Computed values

Measurements on Hf2Au (I4/mmm) find a volume of 20.19 Å³/atom (diffraction). PBE predicts that Hf<sub>2</sub>Au (No. 139) has a volume of 20.5 Å³/atom.
Experimentally, InN (P63mc) has a band gap of 0.7 eV (photoluminescence). HSE06 gives InN (indium mononitride) a theoretical smallest direct gap of 0.728 eV.
r2SCAN predicts that Pb<sub>2</sub>Cd<sub>3</sub>ZnSe<sub>6</sub> (No. 123) (under an applied pressure of 1 GPa) has a density of states within about 0.4 eV of the Fermi level of 0.118 states/eV per atom.
Measurements on HgSe (F-43m) find a density of 8.25 g/cm³ (300 K). PBEsol gives cinnabar-type mercury(II) selenide (No. 152) a lattice constant a of 4.263 Å, a lattice constant c of 9.688 Å, a density of 9.135 g/cm³ and a mean distance to the nearest neighbour of 2.550 Å.
MACE-MPA-0 (machine-learned potential) predicts that Hf<sub>2</sub>Fe<sub>4</sub>InAs (No. 166) has a lowest optical phonon at the zone centre (negative if imaginary) of 78.03 cm⁻¹.
optB86b-vdW predicts that hexagonal-diamond germanium (No. 194) (biaxially strained by +3.6% in the (10-10) plane) (remark: doubtful: it includes the strain energy of another functional's geometry) has an energy relative to the unstrained cell of 16.73 meV/atom.
LDA gives GeBiSbS4 (I-4m2) a volume of 22.8 Å³/atom.
rev-vdW-DF2 gives BiGaSe2Te (P3m1) a volume of 27.1 Å³/atom.
r2SCAN predicts that Ba<sub>3</sub>Re<sub>2</sub>MnO<sub>9</sub> (No. 194) has a magnetic moment of 0.00 μB/atom.
PBEsol gives LuCuSbI (No. 156) a formation energy of -0.33 eV/atom.
In experiments on TlBiS2 (R-3m), the band gap is 0.4 eV. PBEsol predicts that TlBiS2 (R-3m) has a theoretical band gap of 0.17 eV.
optB88-vdW predicts that PtCdSeTe (No. 123) has a formation energy of -0.17 eV/atom.
PBEsol predicts that MnNi<sub>2</sub>Si (No. 225) has a volume of 11.1 Å³/atom.
PBEsol predicts that InCu<sub>7</sub>O<sub>4</sub> (No. 10) (under an applied pressure of 4 GPa) has a volume of 13.1 Å³/atom.
r2SCAN+rVV10 predicts that Ti2S3Se (P3m1) (on the lattice of Mo2S3Se) has a density of states within about 0.2 eV of the Fermi level of 0.275 states/eV per atom.
PBE+D3(BJ) gives BiScTa<sub>2</sub>Se<sub>8</sub> (No. 3) a mean distance from the Sc site to its 6 nearest neighbours of 2.710 Å.